* BaTiN2 (I-42d): optB86b-vdW atomic volume 17 Å^3/atom
* Sr2Ta2O7 (Cmcm): SevenNet-0+D3(BJ) (machine-learned potential) atomic volume 14 Å^3/atom [measured: Sr2Ta2O7 (Cmc21): volume 13.84 Å³/atom (diffraction)]
* In$_2$Al$_5$As$_6$Bi (R3m): r2SCAN atomic volume 26 Å^3/atom
* Zr$_4$TaAl (Amm2): HSE06 atomic volume 21 Å^3/atom
* YVO4 (I41/amd), -4.5% biaxial strain in the (001) plane: CHGNet 0.3.0 (machine-learned potential) atomic volume 13 Å^3/atom [measured: unstrained YVO4 (I41/amd): volume 13.28 Å³/atom (diffraction)]
* ordered Ge$_{0.625}$Si$_{0.375}$ (Pm), under biaxial strain of +3.6% in the (001) plane: r²SCAN+rVV10 atomic volume 23 Å^3/atom
* BaCuSn$_3$ (I4mm), under biaxial strain of +0.5% in the (100) plane: r2SCAN atomic volume 27 Å^3/atom
* TiNb$_2$CN$_2$ (I4/mmm): PBEsol atomic volume 10 Å^3/atom
* MnP-type NiSi (Pnma), +2.25% uniaxial strain along [010]: r2SCAN atomic volume 12 Å^3/atom [measured: unstrained NiSi (Pnma): volume 12.10 Å³/atom (diffraction)]
* MgTiCuZn (F-43m): HISS atomic volume 15 Å^3/atom
* Hf$_2$N$_2$Se (C2/m): r2SCAN atomic volume 15 Å^3/atom
* YPdRhGe$_2$ (I-4m2): r2SCAN atomic volume 18 Å^3/atom
* Rb$_2$NaP (P6$_3$/mmc), under biaxial strain of -0.75% in the (0001) plane: HSE06 atomic volume 34 Å^3/atom
* SrMgIrGa (R3m): HSE06 atomic volume 24 Å^3/atom
* MgCdSeTe (R3m): WC atomic volume 30 Å^3/atom
* ordered Ga$_{0.75}$Al$_{0.25}$ (Pm-3m): PET-OMat-S (machine-learned potential) atomic volume 18 Å^3/atom
* SrAlSn (P-6m2): r2SCAN atomic volume 29 Å^3/atom
* 4H-Ag (P6$_3$/mmc), under biaxial strain of +1% in the (0001) plane: r²SCAN-L atomic volume 18 Å^3/atom [measured: unstrained Ag (P63/mmc): volume 18.04 Å³/atom (diffraction)]
* ordered PbS$_{0.6}$Se$_{0.4}$ (R-3m), [0001] axis strained uniaxially by -3%: HSE06 atomic volume 27 Å^3/atom
* Mg$_3$Sb$_2$ (P-3m1), [0001] axis strained uniaxially by +1%: PBEsol atomic volume 26 Å^3/atom [measured: unstrained Mg3Sb2 (P-3m1): volume 26.18 Å³/atom (diffraction)]
* Ta$_2$TiCo$_9$ (P-3m1), under biaxial strain of +3% in the (0001) plane: EAM (force field) atomic volume 13 Å^3/atom
* Ta5Au (P2/m): HSEsol atomic volume 17 Å^3/atom
* Cu$_2$SnTe$_3$ (Imm2): LDA atomic volume 28 Å^3/atom
* ZrN (P-62m): LDA atomic volume 13 Å^3/atom [measured: ZrN (Fm-3m): volume 11.99 Å³/atom (diffraction)]
* Si$_3$C (Pmn2$_1$), under biaxial strain of -1.5% in the (100) plane: PET-OMat-S (machine-learned potential) atomic volume 15 Å^3/atom
* LiTiRuBi (F-43m): PET-OMat-S+D3(BJ) (machine-learned potential) atomic volume 16 Å^3/atom
* Cs2Cd2SSe2 (C2/m), -1% biaxial strain in the (100) plane: r2SCAN atomic volume 34 Å^3/atom
* SrPbO2 (Pmmn): MACE-MPA-0 (machine-learned potential) (remark: doubtful: it relaxed to a cell whose proportions differ from the given one's by over 8%) atomic volume 23 Å^3/atom
* Ti$_3$SnO$_8$ (P-43m): r²SCAN-L atomic volume 10 Å^3/atom
* Mg$_2$Sc$_2$MoWO$_8$ (C2/m), [010] axis strained uniaxially by -0.75%: r2SCAN (remark: not the ground state) atomic volume 12 Å^3/atom
* WMoIrPt (Pmmm): HSE12 atomic volume 15 Å^3/atom
* LiSrSb (P6$_3$/mmc): SevenNet-l3i5+D3(BJ) (machine-learned potential) atomic volume 27 Å^3/atom [measured: LiSrSb (Pnma): volume 27.29 Å³/atom (diffraction)]